DFT results

According to PET-MAD-S 1.6 (machine-learned potential), K$_2$MgI$_4$ in No. 139 has a VRH shear modulus G of 6.76 GPa, a Young's modulus (Voigt–Reuss–Hill average) of 17.52 GPa, a C11 of 27.46 GPa, a C12 of 5.30 GPa, a C13 of 9.16 GPa and a C33 of 26.42 GPa.

At the DFT (PBEsol) level, IrPtNiAl$_3$ in No. 99 shows a compression modulus of 206 GPa.

According to DFT (PBEsol), SnSiO$_3$ in No. 148 (remark: without LO-TO splitting) has a maximum zone-center phonon frequency (no LO-TO splitting) of 775 cm⁻¹.

According to PW91, LiMg in P4/mmm (1 + 1 superlattice) has an out-of-plane (c-axis) ρλ product of 9.675 10⁻¹⁶ Ω m².

According to GW (G₀W₀@PBE), layered α-LiAlO$_2$ has a calculated direct band gap of 9.345 eV.

According to EAM (force field), Pt in Fm-3m has a VRH shear modulus G of 42.99 GPa, a Young's modulus (Voigt–Reuss–Hill average) of 121.6 GPa, a C11 of 264.8 GPa, a C12 of 222.5 GPa, a C44 of 68.95 GPa and a Voigt-Reuss-Hill Poisson ratio ν$_{VRH}$ of 0.414. In experiments on it, the shear modulus is 64 GPa (approximate, depends on sample preparation), the Young's modulus is 170 GPa (fcc, 293 K), the C11 is 346.7 GPa (single crystal, 300 K), the C12 is 254 GPa (fcc), the C44 is 76.5 GPa (single crystal, 300 K) and the Poisson's ratio is 0.387 (polycrystal, 291 K, pure, cast).

At the DFT (PBEsol) level, RuIrGeSi in No. 99 shows a Θ$_D$ (elastic) of 320.7 K.

At the GLLB-SC level, CdTe (+1% equibiaxial strain in (001)) shows a hole effective mass m$_h$* harmonically averaged over directions of 0.194 m₀. Measurements on unstrained CdTe (zincblende, F-43m) find a hole mass of 0.66 m_e.

According to DFT-LDA, zinc-blende BP (+2.4% (001) biaxial strain, out-of-plane dimension fixed) has an average electron effective mass of 0.32 m₀. In the lab, unstrained BP (zincblende, F-43m) shows an electron mass of 0.67 m_e (300 K).

According to PET-OMat-S (machine-learned potential), GaAl$_2$N$_3$ in No. 139 (+1% [100] uniaxial strain) has an orientation-averaged phonon thermal conductivity at 300 K of 18.34 W/(m·K), a phonon thermal conductivity κ$_{ph}$ in the plane normal to c at 300 K of 20.21 W/(m·K), a κ$_L$ along the c axis at 300 K of 14.60 W/(m·K) and a mean phonon thermal conductivity κ$_{ph}$ at 300 K, excluding phonon-isotope scattering of 18.43 W/(m·K).

At the DFT (PBEsol) level, bcc Ta (pressurized to 4 GPa) shows an atomic volume of 17 Å3/atom. As measured, Ta (Im-3m) at ambient pressure has a volume of 18.06 Å³/atom (diffraction).

According to PET-OMAD-S (machine-learned potential), AlB2-type MgB$_2$ has a C44 of 67.89 GPa, a frequency of the highest optical mode at Γ in the computed cell of 775.5 cm⁻¹, a Voigt-Reuss-Hill Poisson ratio ν$_{VRH}$ of 0.185, a polycrystalline longitudinal sound velocity of 10.84 km/s, a speed of sound (shear waves, polycrystal) of 6.740 km/s and a Θ$_D$ (elastic) of 1045 K. When MgB2 (P6/mmm) is measured, the Poisson's ratio is 0.181 (ceramic, resonant ultrasound spectroscopy) and the Debye temperature is 1050 K (calorimetric, specific heat).